Calculated properties

[SG4] Ga₄As₃Sb [P3m1, trigonal]: volume = 24 A^3/atom
[N12] MgGd3O [Pm-3m] (remark: not the ground state): volume = 23 A^3/atom
[HSE] BaPtWO₆ [P312, trigonal]: volume = 15 A^3/atom
[r²SCAN] In₃Ga₂P₂Sb₃ [R3m, rhombohedral]: volume = 29 A^3/atom
[LDA] W₃Ag [Cmmm, orthorhombic]: volume = 16 A^3/atom
[LDA] alpha-PbO2-type GeO₂: volume = 9 A^3/atom; vs measured: GeO2 (P42/mnm): volume = 9.26 Å³/atom (diffraction)
[r²SCAN] V₄GaSn [P4/mmm, tetragonal]: volume = 15 A^3/atom
[r²SCAN] Rb₂MgCl₄ [I4/mmm, tetragonal]: volume = 29 A^3/atom
[LDA] Mo3Ag [Cmmm]: volume = 15 A^3/atom
[MS0] GaAlNP [Pmc21]: volume = 15 A^3/atom
[r²SCAN] Ta₂WV₂C₅ [P3m1, trigonal]: volume = 10 A^3/atom
[GFN1-xTB (tight binding)] 2H-SiC [P6₃mc, hexagonal], -0.75% biaxial strain in the (11-20) plane: volume = 11 A^3/atom; vs measured: unstrained SiC (P63mc): volume = 10.34 Å³/atom (diffraction)
[r²SCAN] PdNi₂Ga [P4/mmm, tetragonal], +0.8% biaxial strain in the (110) plane: volume = 12 A^3/atom
[r²SCAN] Co₄Zn [I4/m, tetragonal], at 4 GPa: volume = 11 A^3/atom
[SevenNet-0 (machine-learned potential)] Y6C2NO3 [C2/m], at 6 GPa: volume = 15 A^3/atom
[PET-MAD-S 1.6 (machine-learned potential)] Zr5Mo [Cmmm]: volume = 22 A^3/atom
[rigid-ion Morse (force field)] thortveitite-type Sc2Ge2O7 [C2/m]: volume = 13 A^3/atom
[r2SCAN+D3(BJ)] Rb₂VF₄ [I4/mmm, tetragonal]: volume = 17 A^3/atom
[MACE-MPA-0+D3(BJ) (machine-learned potential)] NaAgGa₂S₂Te₂ [C2, monoclinic]: volume = 25 A^3/atom
[r²SCAN] Hf₄AlC₂Se [P-6m2, hexagonal]: volume = 16 A^3/atom
[MACE-MPA-0+D3(BJ) (machine-learned potential)] Na₂AcLuSe₄ [P2/m, monoclinic]: volume = 26 A^3/atom
[r²SCAN] ZnHgTeSe [Cm]: volume = 29 A^3/atom
[LDA] cubic perovskite CsHgF₃ [Pm-3m, cubic]: volume = 18 A^3/atom; vs measured: volume = 19.09 Å³/atom (diffraction)
[rVV10] As₄S₃O [P1, triclinic]: volume = 23 A^3/atom